Computed values

We ran SCAN on AgCaSb (No. 187) and found that its calculated energy gap is 0.00 eV. We ran TPSSh on Bi2Au3KRb2 (No. 166) and found that its calculated energy gap is 1.50 eV. We ran HSE on La6GeTe3S2 (No. 12) (+2.4% axial strain along [010] at fixed cross-section) and found that its calculated energy gap is 0.00 eV. When UNiBi2 (P4/nmm) is calculated with HSE (remark: not the ground state), the calculated energy gap is 0.00 eV. When In6P3AsSb2 (No. 156) (+2% [0001] uniaxial strain) is calculated with HSE, the calculated energy gap is 0.00 eV. When InSe (P63/mmc) is measured, the band gap is 1.34 eV (as the energy of the lowest free exciton, at 17 K, by optical absorption, on a single crystal). We ran rVV10 on beta-indium monoselenide and found that its calculated energy gap is 0.00 eV. We ran r²SCAN+rVV10 on Bi2InSe4 (No. 166) and found that its calculated energy gap is 0.00 eV. We ran HSE on AlGaNAs (No. 25) and found that its calculated energy gap is 0.00 eV. We ran HSE on Ta2NiCl12 (No. 2) and found that its calculated energy gap is 3.55 eV. We ran mBEEF on Y2CoNi4Ge3 (P-4m2) and found that its calculated energy gap is 0.00 eV. When Ni3Ru2CoGeSi5 (No. 99) is calculated with GGA-PBEsol, the calculated energy gap is 0.00 eV. When ordered Mg0.6Hg0.4Se (No. 119) is calculated with MS1, the calculated energy gap is 0.86 eV.